SnBrI, isolated sheet, fixed PbBrI cell by r2SCAN meta-GGA (remark: doubtful) => electron affinity (EA) 3.82 eV
Rb4SnS4 [#215], fixed Cs4SnS4 cell by DFT (PBEsol) => Hill-averaged shear modulus GH 2.36 GPa, Young's modulus (Voigt–Reuss–Hill average) 6.26 GPa, elastic stiffness coefficient c11 10.41 GPa, elastic stiffness coefficient c12 3.64 GPa, elastic stiffness coefficient c44 1.85 GPa
cadmium gallate (CdGa2O4) [#82] by DFT (PBEsol) (remark: without LO-TO splitting) => highest phonon wavenumber at q = 0 (without LO–TO splitting) 716 1/cm
ZrSnS4, isolated sheet by DFT (PBEsol) => lowest zone-center optical phonon frequency (negative if imaginary) 27.44 1/cm
Ru2Ni [#129], (100)-plane biaxial strain: +1% by r2SCAN meta-GGA => unit-cell parameter c 10.90 Å, density 11.27 g/cm³, average nearest-neighbor distance 2.568 Å, min. Ni–1NN distance 2.491 Å, maximum first-shell bond length around nickel 2.676 Å, lattice strain perpendicular to the (100) planes -0.598 %
Mg3Zn5S8 [#6], +2% equibiaxial strain in (100), other strain components zero by r2SCAN meta-GGA => calculated Eg^dir 2.768 eV
Hf3ZrTi2N6 [#6] by PET-OMAD-S (machine-learned potential) => average volume per atom 10.8 Å^3/atom
WMoP2I2 [#26], under an applied pressure of 2 GPa by optB88-vdW => DOS near EF (about ±0.4 eV) 0.598 states/eV per atom
greenockite (cadmium sulfide) by PBE+D3(BJ) => Hill-averaged shear modulus GH 15.87 GPa, Young's modulus (Voigt–Reuss–Hill average) 43.74 GPa, elastic stiffness coefficient c11 81.96 GPa, elastic stiffness coefficient c12 51.82 GPa, elastic stiffness coefficient c13 44.46 GPa, elastic stiffness coefficient c33 92.52 GPa [observed: shear modulus = 15 GPa (hexagonal, 293 K, polycrystal average from single-crystal data), Young's modulus = 45 GPa, C11 = 90.7 GPa, C12 = 54.6 GPa (hexagonal, single crystal, 298 K), C13 = 46.3 GPa (wurtzite), C33 = 93.6 GPa (hexagonal, single crystal, constant electric field)]
anti-CdI2-type tantalum hemicarbide, (0001)-plane biaxial strain: -0.5% by revPBE (remark: doubtful: the k-mesh, or the interpolation on it, may be too coarse) => DOS near EF (about ±0.2 eV) 0.237 states/eV per atom, average Fermi velocity 4.118 10⁵ m/s
W3Mo5 [#12] by PET-MAD-S 1.6 (machine-learned potential) => average volume per atom 15.9 Å^3/atom
B2NAs [P-6m2] by DFT-LDA => enthalpy of formation 0.63 eV per atom
tetragonal barium titanate [#99], uniaxially strained by +1.2% along [001] by SevenNet-0+D3(BJ) (machine-learned potential) => average volume per atom 13.2 Å^3/atom [observed: unstrained BaTiO3 (P4mm): volume = 12.86 Å³/atom (diffraction)]
MgHfHg6 [#187], uniaxially strained by -1.5% along [0001] by r2SCAN meta-GGA => average strain perpendicular to the loading direction 0.647 %
L12 FePd3 by EAM (force field) (remark: without LO-TO splitting) => highest phonon wavenumber at q = 0 (without LO–TO splitting) 227 1/cm
CdAlGaS4 [#3], uniaxially strained by -1% along [100] by DFT (PBE) => maximum first-shell bond length around cadmium 2.567 Å, average strain perpendicular to the loading direction 0.345 %
MgFe4Ag3O8 [#12] by r2SCAN meta-GGA => net spin moment 0.56 μ_B/atom
BeSc2P2S [#187] by GW (G0W0 from PBE) => calculated Eg^dir 1.951 eV
Ca2InTaO6 [P4/mmm] by HSE06@PBE => calculated Eg^dir 4.634 eV
ZnSn4S5 [#139] by SevenNet-l3i5 (machine-learned potential) => average volume per atom 24.8 Å^3/atom
NaBiSn2O6 [#99] by DFT (PBE) => enthalpy of formation -1.46 eV per atom
ZrVSiGe [#25], (001)-plane biaxial strain: -2.4% by DFT (PBEsol) => DOS near EF (about ±0.2 eV) 0.897 states/eV per atom, E_strain 13.68 meV atom⁻¹, average in-plane normal stress (+ tensile, − compressive) -5.788 GPa
SnPb3C2Ge2 [#156] by PET-OMAD-S (machine-learned potential) => enthalpy of formation 0.86 eV per atom
purple plague (AuAl2) [#225], uniaxially strained by +1.5% along [001] by DFT (PBE) => average volume per atom 18.7 Å^3/atom [observed: unstrained AuAl2 (Fm-3m): volume = 18.00 Å³/atom (diffraction)]
Sc2InAlN4 [#166] by DFT (PBEsol) => average volume per atom 10.8 Å^3/atom
ZnCd3S4 [#1] by r2SCAN meta-GGA => a 4.060 Å, lattice constant b 7.065 Å, unit-cell parameter c 7.799 Å, density 4.613 g/cm³, average nearest-neighbor distance 2.441 Å
Sn4Se3S [Pm-3m] by DFT (PBE) => enthalpy of formation -0.41 eV per atom
GaAlBN3 [#156] by r2SCAN meta-GGA => electron band mass 0.35 m0
In3ScN4 [#6] by DFT-LDA => average volume per atom 14.9 Å^3/atom
SnPtS4 [#10], (001)-plane biaxial strain: -2.25% by HSE06@PBE => calculated Eg^dir 1.523 eV
GaBNP [#156] by PET-OMat-S (machine-learned potential) => Hill-averaged shear modulus GH 113.2 GPa, Young's modulus (Voigt–Reuss–Hill average) 270.9 GPa, elastic stiffness coefficient c11 314.2 GPa, elastic stiffness coefficient c12 72.61 GPa, elastic stiffness coefficient c13 35.33 GPa, elastic stiffness coefficient c33 426.1 GPa
Hf2ZrTiO8 [#65] by DFT (PBEsol) => calculated band gap 2.62 eV